Computed values

Formula	Symmetry	Case	Method	Result	lab value
hexagonal sodium antimonide	P6$_{3}$/mmc	-2.4% (11-20) biaxial strain	PBEsol	lattice parameter a 5.224 Å; length of lattice vector c 9.204 Å; crystal density 2.863 g/cm3; average nearest-neighbor distance 3.039 Å; minimum first-shell distance around Na 3.012 Å; maximum first-shell bond length around sodium 3.446 Å	unstrained Na3Sb (DO18, P63/mmc): a = 5.37, c = 9.52 Å; unstrained Na3Sb (hexagonal, P63/mmc): density = 2.67 g/cm³ (calculated from crystal structure)
In4AlN5	C2/m	-	PBEsol	lattice parameter a 10.68 Å; unit cell dimension b 3.205 Å; length of lattice vector c 7.899 Å; crystal density 7.855 g/cm3; average nearest-neighbor distance 2.206 Å; conventional-cell β 119.5 deg	-
RuIr2NbO8	Cmmm	-	PBEsol	lattice parameter a 6.433 Å; unit cell dimension b 6.554 Å; length of lattice vector c 6.133 Å; crystal density 9.072 g/cm3; average nearest-neighbor distance 1.964 Å	-
monoclinic TiFe$_{3}$Cs$_{2}$F$_{12}$	C2/m	-	PBE+U	lattice parameter a 12.99 Å; unit cell dimension b 7.523 Å; length of lattice vector c 7.732 Å; conventional-cell β 124.0 deg	-
ZrNiSi2	Pmn21	-	PBE	lattice parameter a 3.877 Å; unit cell dimension b 5.717 Å; length of lattice vector c 5.226 Å; crystal density 5.910 g/cm3; average nearest-neighbor distance 2.465 Å; minimum first-shell distance around Si 2.365 Å	-
HfTi3Si4	Pm	-0.75% biaxial strain in the (001) plane	PBE	lattice parameter a 5.041 Å; unit cell dimension b 3.653 Å; length of lattice vector c 6.686 Å; crystal density 5.860 g/cm3; average nearest-neighbor distance 2.501 Å; minimum first-shell distance around Ti 2.562 Å	-
Li3Mg3Ag2	Amm2	+2% biaxial strain in the (001) plane	PBEsol	lattice parameter a 4.908 Å; unit cell dimension b 6.007 Å; length of lattice vector c 10.03 Å; crystal density 3.477 g/cm3; average nearest-neighbor distance 2.851 Å; minimum first-shell distance around Mg 2.808 Å	-
tetragonal ZrTiSr$_{2}$O$_{6}$	P4/mmm	at a pressure of 3 GPa	PBEsol	lattice parameter a 4.010 Å; length of lattice vector c 7.953 Å; crystal density 5.329 g/cm3; average nearest-neighbor distance 2.121 Å; minimum first-shell distance around Sr 2.748 Å; maximum first-shell bond length around strontium 2.901 Å	-
orthorhombic LaTaO$_{4}$ (lanthanum tantalate)	Cmc2$_{1}$	+0.5% (001) biaxial strain	LDA	lattice parameter a 3.942 Å; unit cell dimension b 14.54 Å; length of lattice vector c 5.527 Å; crystal density 8.045 g/cm3; average nearest-neighbor distance 2.009 Å; minimum first-shell distance around La 2.346 Å	LaTaO4 (Cmc21): a = 3.948, b = 14.688, c = 5.679 Å (diffraction, on the paper's own axes)
Ti2ReMoS8	P3m1	-	PBE+D3(BJ)	lattice parameter a 3.236 Å; length of lattice vector c 23.43 Å; crystal density 4.958 g/cm3; average nearest-neighbor distance 2.404 Å; minimum first-shell distance around Mo 2.416 Å; maximum first-shell bond length around molybdenum 2.422 Å	-
orthorhombic TiNb$_{3}$O$_{8}$	Cmmm	uniaxial strain ε = -1.5% along [010]	PBE	lattice parameter a 6.808 Å; unit cell dimension b 6.805 Å; length of lattice vector c 5.996 Å; crystal density 5.436 g/cm3; average nearest-neighbor distance 2.003 Å; minimum first-shell distance around Ti 1.939 Å	-
Ba5Fe2Cr3O14	Cm	-	PBE+U	lattice parameter a 10.05 Å; unit cell dimension b 5.809 Å; length of lattice vector c 12.05 Å; conventional-cell β 91.20 deg	-
Ta3SnS6	P63/mcm	-	PBEsol	lattice parameter a 5.729 Å; length of lattice vector c 14.49 Å; crystal density 6.884 g/cm3; average nearest-neighbor distance 2.496 Å	-
Ga4P2AsSb	Pmm2	-	PBE	lattice parameter a 4.059 Å; unit cell dimension b 8.123 Å; length of lattice vector c 5.735 Å; crystal density 4.720 g/cm3; average nearest-neighbor distance 2.455 Å; minimum first-shell distance around P 2.426 Å	-
orthorhombic PbGe$_{2}$Se$_{3}$	Immm	-	PBEsol	lattice parameter a 4.036 Å; unit cell dimension b 5.772 Å; length of lattice vector c 12.25 Å; crystal density 6.858 g/cm3; average nearest-neighbor distance 2.791 Å	-
h-BN	P63/mmc	-1% uniaxial strain along [1-100]	rev-vdW-DF2	lattice parameter a 2.493 Å; length of lattice vector c 6.544 Å; crystal density 2.326 g/cm3; average nearest-neighbor distance 1.438 Å; minimum first-shell distance around N 1.438 Å; maximum first-shell bond length around nitrogen 1.446 Å	unstrained BN (hexagonal, P63/mmc): density = 2.29 g/cm³; unstrained BN (hexagonal, graphite-like (B12), P63/mmc): a = 2.51, c = 6.69 Å